Calculated properties

CaFeOS (P21) was studied in HISS, where its magnetization M equals 0.0 Bohr magnetons per atom.
Within PBEsol, Bi1 Ga1 O2 S1 (P4mm) is found to have a θD^el of 330.1 K.
Within optB86b-vdW, Cd3 Mo1 N4 (Pmn21) is found to have an electron effective mass of 1.18 m_0.
Al1 Au2 Pt1 (I-4m2) was studied in vdW-DF-C09, where its electronic DOS in a window of about ±0.2 eV centered on the Fermi energy equals 0.291 states/eV per atom and its average Fermi velocity equals 9.152 10⁵ m/s.
Within PBE0, Ba4CaTe5 (I4/mmm) (+0.8% biaxial strain in the (110) plane) is found to have an average volume per atom of 42 Å³/atom.
Within PBEsol, CaMg2As2O8 (P-3) is found to have a wavenumber of the lowest-lying optical phonon at the Brillouin zone centre (negative if imaginary) of 55.05 cm-1, a ⟨ε∞⟩ of 2.757, a long-wavelength index of refraction (isotropic average) of 1.661 and an extraordinary minus ordinary refractive index of -0.003.
Within TASK, Sr2Nb2S7 (Cmc21) is found to have an electron effective mass of 0.95 m_0.
Pt1 S4 Sn1 (P-3m1) (at 2 GPa) was studied in r2SCAN+D3(BJ), where its volumetric change equals -5.349 %.
Au2 Mo1 Pt2 (P-3m1) was studied in EAM (force field), where its wavenumber of the lowest-lying optical phonon at the Brillouin zone centre (negative if imaginary) equals 28.85 cm-1.
SrMgRh2N2 (P4/mmm) was studied in PET-OMAD-S (machine-learned potential), where its E_f equals -0.3 eV per atom.
Within HSE06, Ga1 Pt2 Sb1 Zr2 (I-42d) (at 2 GPa) (remark: without LO-TO splitting) is found to have a highest-frequency Γ mode without LO–TO splitting of 245 cm-1.
Within r2SCANh, Ba1 Ge2 Se8 Sr3 (Pm) (remark: doubtful: it includes the strain energy of another functional's geometry) is found to have a ΔH_mix relative to Ba2GeSe4 (P21/m) and Sr2GeSe4 (P21/m) of 11.64 meV/atom.
Within r2SCAN, Pb1 Se1 Sn1 Te1 (C2/m) is found to have an average distance between Te and its 6 nearest neighbours of 3.194 angstrom.
CsBa2O6At (R-3) was studied in HSE06, where its calculated smallest direct gap equals 3.453 eV, its hole eff. mass (directional harmonic avg.) equals 1.785 m_0, its Hill shear modulus equals 18.38 GPa, its Hill Young's modulus EH equals 48.31 GPa, its elastic stiffness coefficient c11 equals 86.50 GPa and its elastic stiffness coefficient c12 equals 39.70 GPa.
Al4 Cu1 Ru1 (R-3m) was studied in PBEsol, where its average volume per atom equals 16 Å³/atom.
Within MACE-MPA-0+D3(BJ) (machine-learned potential), N (P63/mmc) is found to have an average volume per atom of 26 Å³/atom.
WRh (Pmma) (+1.2% biaxial strain in the (010) plane) was studied in PET-OMat-S (machine-learned potential) (remark: without LO-TO splitting), where its highest-frequency Γ mode without LO–TO splitting equals 196 cm-1.
Cu2 Ti1 Zn1 (Fm-3m) was studied in WC, where its electronic DOS in a window of about ±0.2 eV centered on the Fermi energy equals 0.433 states/eV per atom and its average Fermi velocity equals 4.330 10⁵ m/s.
Within PBEsol, GaAl2N3 (I-4m2) (-2% biaxial strain in the (001) plane) is found to have a calculated E_gap of 3.0 eV. In experiments on GaAl2N3 (alloy, P63mc), the band gap is 4.87 eV (film, optical transmittance and reflectance).
ordered In0.5Ga0.5S (R3m) (-0.5% uniaxial strain along [0001]) was studied in HSE12, where its calculated smallest direct gap equals 2.281 eV.
Ca2Au2PSb (P3m1) (at 2 GPa) was studied in SevenNet-l3i5 (machine-learned potential) (remark: without LO-TO splitting), where its highest-frequency Γ mode without LO–TO splitting equals 192 cm-1.
Within PBEsol, As2 Ba1 Mg2 O8 (R-3) (at 4.5 GPa) is found to have a calculated E_gap of 3.6 eV.
Cd2 Hg1 Te4 Zn1 (P3m1) was studied in PBEsol, where its compression modulus equals 43 GPa.
As1 Au1 (Cmcm) was studied in PBEsol, where its mass density equals 10.65 g/cm³, its mean NN distance equals 2.606 angstrom, its a-axis length equals 4.701 angstrom, its lattice parameter b equals 7.722 angstrom, its unit-cell edge length c equals 4.669 angstrom and its mean bond length between the As site and its 5 nearest neighbours equals 2.632 angstrom.
Cs1 Te2 Y1 (R3m) was studied in r2SCAN, where its a-axis length equals 4.528 angstrom, its unit-cell edge length c equals 26.99 angstrom, its mass density equals 4.957 g/cm³ and its mean NN distance equals 3.289 angstrom.
Within TASK, C3 Si2 Ti1 (P63mc) is found to have a calculated E_gap of 1.6 eV.
N3 Sc1 W1 (Pm) was studied in AM05, where its hole eff. mass (directional harmonic avg.) equals 0.255 m_0.
Within PBEsol, Cd1 In1 Sb1 Se1 (R3m) is found to have an elastic stiffness coefficient c44 of 15.50 GPa, a νH of 0.325, a polycrystalline longitudinal sound velocity of 3.504 km s⁻¹, a transverse sound velocity vt of the polycrystalline aggregate of 1.783 km s⁻¹ and a θD^el of 188.3 K.
β-PtAl was studied in PET-OMat-S (machine-learned potential) (remark: without LO-TO splitting), where its highest-frequency Γ mode without LO–TO splitting equals 209 cm-1.
Sc2NiZn (P4/mmm) was studied in r2SCAN, where its electronic DOS in a window of about ±0.4 eV centered on the Fermi energy equals 0.637 states/eV per atom and its Γ-point frequency of the computational cell's topmost phonon branch equals 251.6 cm-1.
Within HSE06, Ge1 Ti1 Zr1 (I4/mmm) is found to have a calculated E_gap of 0.0 eV.
As1 La2 Te1 (P4/mmm) (on the lattice of La2AsSe) was studied in r2SCAN+D3(BJ), where its electronic DOS in a window of about ±0.2 eV centered on the Fermi energy equals 0.354 states/eV per atom and its average Fermi velocity equals 7.363 10⁵ m/s.